DFT results

TaAlO$_{4}$ (R$\bar{3}$m) was studied in DFT-PBE, where its ΔE$_{f}$ equals -2.5 eV atom⁻¹.

Within PBE+D3, PbZnLa$_{6}$C$_{2}$ (P4/mmm) is found to have a ΔE$_{f}$ of -0.2 eV atom⁻¹.

Within DFT-PBE, Au$_{4}$Co$_{2}$Fe (R$\bar{3}$m) is found to have a ΔE$_{f}$ of 0.3 eV atom⁻¹.

ordered Sn$_{0.125}$Si$_{0.875}$C (P3m1) was studied in WC (remark: doubtful: it includes the strain energy of another functional's geometry), where its ΔE$_{f}$ equals -0.1 eV atom⁻¹.

Within DFT-r2SCAN, BiNbLi$_{2}$Se$_{6}$ (R$\bar{3}$) (remark: doubtful: it includes the strain energy of another functional's geometry) is found to have a ΔE$_{f}$ of -0.6 eV atom⁻¹.

A sheet of GeSSe was studied in RPBE, where its ΔE$_{f}$ equals -0.1 eV atom⁻¹.

Within DFT-r2SCAN, AlCrTiC (P3m1) (P3m1 order with 33% unlike pairs) (remark: doubtful: it includes the strain energy of another functional's geometry) is found to have a ΔE$_{f}$ of -0.4 eV atom⁻¹.

Within DFT-r2SCAN, K4PbCSe (R3m) (remark: doubtful: it includes the strain energy of another functional's geometry) is found to have a ΔE$_{f}$ of -0.1 eV atom⁻¹.

Within DFT-PBE, BiInSc$_{2}$O$_{6}$ (Cm) (remark: doubtful: it includes the strain energy of another functional's geometry) is found to have a ΔE$_{f}$ of -2.4 eV atom⁻¹.

Within PET-OMAD-S (machine-learned potential), InGa2AlAs4 (Cm) is found to have a ΔE$_{f}$ of -0.3 eV atom⁻¹.

Sn$_{2}$PbBaO$_{6}$ (I$\bar{4}$2m) was studied in DFT-r2SCAN (remark: doubtful: it includes the strain energy of another functional's geometry), where its ΔE$_{f}$ equals -2.0 eV atom⁻¹.

MnCaSi (P4/nmm) was studied in DFT-PBEsol, where its ΔE$_{f}$ equals -0.4 eV atom⁻¹.

Within DFT (LDA), Ru2NbN2 (R3m) (remark: doubtful: it includes the strain energy of another functional's geometry) is found to have a ΔE$_{f}$ of 0.0 eV atom⁻¹.

Within r2SCAN+D3(BJ), ordered Sb$_{2}$Se$_{0.75}$Te$_{0.25}$ (P3m1) is found to have a ΔE$_{f}$ of -0.1 eV atom⁻¹.

Au$_{8}$S (Immm) was studied in TPSS (remark: doubtful: it includes the strain energy of another functional's geometry), where its ΔE$_{f}$ equals 0.3 eV atom⁻¹.

Within DFT-r2SCAN, HfZn$_{2}$SiO$_{6}$ (P2$_{1}$/c) is found to have a ΔE$_{f}$ of -2.6 eV atom⁻¹.

Within DFT-PBEsol, Mn2CoNiSb2 (R3m) is found to have a ΔE$_{f}$ of -0.1 eV atom⁻¹.

Within DFT-PBEsol, GePb$_{2}$ (I$\bar{4}$m2) is found to have a ΔE$_{f}$ of 0.3 eV atom⁻¹.

AuCu3 (R-3m) was studied in DFT-PBE (remark: doubtful: it includes the strain energy of another functional's geometry), where its ΔE$_{f}$ equals 0.1 eV atom⁻¹. Experiment gives AuCu3 (L12, Pm-3m) a formation enthalpy of -26.8 kJ/mol.

HfVTe4 (P2/m) was studied in PET-OMat-S (machine-learned potential) (remark: doubtful: it includes the strain energy of another functional's geometry), where its ΔE$_{f}$ equals -0.5 eV atom⁻¹.

HfGeSi$_{2}$O$_{8}$ (P3) was studied in DFT-r2SCAN, where its ΔE$_{f}$ equals -2.8 eV atom⁻¹.

Within MS2, V$_{6}$PN$_{2}$ (P$\bar{3}$1c) (remark: doubtful: it includes the strain energy of another functional's geometry) is found to have a ΔE$_{f}$ of -0.7 eV atom⁻¹.

Within DFT-PBE, AuI (P6$_{3}$mc) is found to have a ΔE$_{f}$ of 0.0 eV atom⁻¹. Experiment gives AuI (P42/ncm) a formation enthalpy of 0 eV/atom (powder, 298.15 K, evaluated thermochemical table).

Within SevenNet-l3i5 (machine-learned potential), Ag$_{4}$Pt (Immm) is found to have a ΔE$_{f}$ of 0.0 eV atom⁻¹.